aluminum gallium phosphide AlGaP<sub>2</sub> in P-4m2, No. 115, (001) biaxial strain, ε = -2% | GGA-PBEsol | lattice constant a: 3.782 Å | lattice constant c: 16.65 Å | density: 3.318 g/cm³ | mean distance to the nearest neighbour: 2.344 Å | shortest distance from P to its first shell of neighbours: 2.339 Å | longest distance from P to its first shell of neighbours: 2.352 Å
gahnite (zinc aluminate) | rigid-ion Morse (force field) | volume: 9 Å³ per atom; vs expt.: volume = 9.46 Å³/atom (diffraction)
Nb3Te4 in P63/m | WC | computed band gap: 0.0 eV; vs expt.: band gap = 0 eV (Nb3Te4 type, a metal, no gap)
double hexagonal close-packed iron | GGA-PBEsol (remark: doubtful) | density of states within about 0.2 eV of the Fermi level: 1.637 states/eV per atom | mean Fermi velocity: 2.653 10⁵ m/s
tungsten molybdenum oxide W<sub>3</sub>MoO<sub>12</sub> in P4, No. 75, (001) biaxial strain, ε = -2% | GGA-PBE (remark: without LO-TO splitting) | highest zone-center phonon: 1034 cm⁻¹
MgCdZn2S4 in P3m1, -1% uniaxial strain along [0001] | PBE0@PBE | computed band gap: 3.4 eV
intermetallic MnFePt<sub>6</sub> in P4/mmm, No. 123 | SevenNet-0 (machine-learned potential) (remark: without LO-TO splitting) | highest zone-center phonon: 174 cm⁻¹
YTaBr<sub>7</sub>Cl in P1, No. 1, (100) biaxial strain, ε = -1.2% | LDA | electron effective mass: 1.50 electron masses